r²SCAN+rVV10 predicts that cubic As6 Co6 Mg4 Pd1 in Im-3m has a magnetic moment of 0.0 μB/atom.

r²SCAN gives monoclinic Ir1 Lu2 O5 in C2/m a formation energy of -2.7 eV/atom.

HSE gives rhombohedral Ir1 Mg3 O6 in R3 a computed band gap of 1.9 eV.

When Ce2O3 (P-3m1) is measured, the formation enthalpy is -429.31 kcal/mol, or -3.7233 eV/atom (hexagonal, 298.15 K, oxygen bomb calorimetry). r²SCAN+U predicts that Ce2O3 in P-3m1 has a formation energy of -3.8 eV/atom.

r²SCAN+U+rVV10 predicts that Mn2Sn2O5 in P-1 has a density of 5.78 g/cm³ and an energy above competing phases of 29 meV/atom.

r²SCAN gives monoclinic Be8 Mg1 P6 in P2/c a magnetic moment of 0.0 μB/atom.

r²SCAN gives monoclinic C3 Nb1 V5 in C2/m a density of 6.10 g/cm³, an energy above competing phases of 106 meV/atom, a cohesive energy of 6.32 eV/atom and a states at Fermi level of 0.65 per eV per atom.

r²SCAN gives Sr3P2 in Pnma a computed band gap of 1.4 eV.

r²SCAN+U gives orthorhombic Cr1 O4 Ti1 in Pna2₁ a shear modulus of 105 GPa and a Young's modulus of 274 GPa.

r²SCAN gives the (103) surface of BaAu2S2 in I41/amd an ionization potential of 4.8 eV.

r²SCAN predicts that tetragonal Al1 Co4 Fe2 Si1 in P4/mmm has a formation energy of -0.4 eV/atom.

r²SCAN+rVV10 predicts that monoclinic Mn2 Ni1 Te4 in P2₁/c has a magnetic moment of 0.0 μB/atom.

r²SCAN+U predicts that monoclinic Ca1 Cu3 O12 Sn1 Tc3 in P2₁/m has a gain of the lowest order found, collinear or not, over the try's own of 10.8 meV per magnetic atom, a gain of a non-collinear order with the crystal held of 11.2 meV per magnetic atom, an angle between the nearest spins that lie on no one line of 104 °, a gain of a non-collinear order over the lowest collinear one of 10.8 meV per magnetic atom, a gain of a non-coplanar order over the lowest flat or collinear one of 0.0 meV per magnetic atom and a lead of the lowest order, collinear or not, over parallel spins of 170 meV per magnetic atom.

When BaCoS2 (P4/nmm) is measured, the volume is 23.32 Å³/atom (diffraction). r²SCAN gives tetragonal BaCoS₂ a volume of 23 Å³/atom.

r²SCAN gives orthorhombic Cs2 F6 Mn2 Te1 Zn1 in C222₁ a largest atomic moment of 4.21 μB, a magnetisation of 0.00 T and a lead of parallel spins over the best other order of -26 meV per magnetic atom.

r²SCAN gives LaHfNbO5 in P3 a formation energy of -3.4 eV/atom.

r²SCAN gives tetragonal Ag1 Al1 S2 in P-4m2 a bulk modulus of 71 GPa.

r²SCAN gives rhombohedral Pd1 Se4 V1 in R-3m a formation energy of -0.5 eV/atom.

r²SCAN gives monoclinic Mo1 O6 Y1 Zn2 in Pc a formation energy of -2.4 eV/atom.

r²SCAN+rVV10 predicts that triclinic Sb1 Si1 Te4 in P-1 (treated as non-magnetic) has a volume of 34 Å³/atom.

r²SCAN predicts that a (121)-oriented orthorhombic Fe1 Ge3 Ni2 surface in Pnma has a work function of 4.6 eV.

HSE gives orthorhombic Mn1 Se2 in Pnnm a computed band gap of 0.6 eV.

r²SCAN+rVV10 gives monoclinic As1 In3 S6 in P2₁/m a formation energy of -0.6 eV/atom.

r²SCAN gives trigonal Al1 Li3 S2 in P3m1 a density of 1.68 g/cm³ and a cohesive energy of 3.37 eV/atom.

GGA-PBEsol predicts that hexagonal Cr2 Cs1 O6 Os1 in P6₃22 has a magnetisation μ0M in PBEsol of 0.00 T.

r²SCAN+rVV10 gives MgZnNiPtS4 in Pc a formation energy of -0.7 eV/atom.

r²SCAN predicts that orthorhombic In2 Mg1 O5 Sr1 in Cmcm has a formation energy of -2.3 eV/atom.

r²SCAN+rVV10 predicts that monoclinic Al1 Cr1 Pt1 Se4 in P2/m has a density of 6.39 g/cm³, an energy above competing phases of 61 meV/atom, a cohesive energy of 4.22 eV/atom and a states at Fermi level of 0.18 per eV per atom.

r²SCAN+rVV10 predicts that Zn2AuSbO6 in P-1 has a density of 7.69 g/cm³, an energy above competing phases of 82 meV/atom and a cohesive energy of 3.94 eV/atom.

PBEsol+DMFT at 600 K gives monoclinic B2 O4 V1 in P2₁/c (double counting: following, bands: pbesol, kelvin: 600) a magnetic ions' share of the states at the poorer edge of the gap by DMFT, taken as 0 if there is no gap or a wide band sets it of 88 %.

SCAN gives Cs2As3 in Fmmm a magnetic moment of 0.0 μB/atom.

r²SCAN gives cubic Pd12 V1 Y3 in Im-3m a density of 10.01 g/cm³, an energy above competing phases of 11 meV/atom, a cohesive energy of 4.86 eV/atom and a states at Fermi level of 0.20 per eV per atom.